DFT results

Al4 Gd2 Mn1 Si2 (I4/mmm) was studied in r2SCAN, where its mean atomic volume equals 18.8 Å³/atom.

Within r2SCAN, B4 Mn1 Ti3 (Pmmm) is found to have a mean atomic volume of 9.7 Å³/atom.

Within r2SCAN, Ga1 Pd1 Tm1 (Pnma) is found to have a mean atomic volume of 18.8 Å³/atom.

O8 Sn1 Zr3 (P4̄3m) was studied in r2SCAN, where its mean atomic volume equals 11.2 Å³/atom.

Cs24 O48 Pr8 Sb15 Sc1 (P3m1) was studied in r2SCAN, where its mean atomic volume equals 23.4 Å³/atom.

As measured, Au1 Zr2 (I4/mmm) has a volume of 20.52 Å³/atom (diffraction). Within r2SCAN, Au1 Zr2 (I4/mmm) is found to have a mean atomic volume of 21.1 Å³/atom.

Experimentally, Zn3(PO4)2 (C2/c) has a volume of 12.80 Å³/atom (diffraction). gamma-zinc orthophosphate was studied in r²SCAN+rVV10, where its mean atomic volume equals 12.1 Å³/atom.

Cu1 O24 Pb7 Zr8 (P1) was studied in B3LYP, where its mean atomic volume equals 15.1 Å³/atom.

Ti2VO5 (C2/c) was studied in r2SCAN, where its mean atomic volume equals 10.6 Å³/atom.

Cr1 Ni8 O16 Zn7 (C2/m) was studied in r²SCAN+U, where its mean atomic volume equals 9.5 Å³/atom.

In the lab, SrBi2Nb2O9 (Cmc21) shows a volume of 13.53 Å³/atom (diffraction). SrBi2Nb2O9 (Cmc21) was studied in HSE06, where its mean atomic volume equals 14.0 Å³/atom.

Measurements on Rb2SnI6 (Fm-3m) find a volume of 43.36 Å³/atom (diffraction). Within r2SCAN, rubidium hexaiodostannate (Fm3̄m) is found to have a mean atomic volume of 44.5 Å³/atom.

When GdTaO4 (P2/c) is measured, the volume is 12.61 Å³/atom (diffraction). Within r2SCAN, M'-type gadolinium tantalate is found to have a mean atomic volume of 12.6 Å³/atom.

Within PBEsol, NiRhSb6 (C2/m) is found to have a mean atomic volume of 24.2 Å³/atom.

Ag7 Ba1 Cl12 (Im3̄) was studied in r²SCAN+rVV10, where its mean atomic volume equals 23.1 Å³/atom.

Ca6Ga7O16 (I-43d) was studied in r2SCAN, where its mean atomic volume equals 16.0 Å³/atom.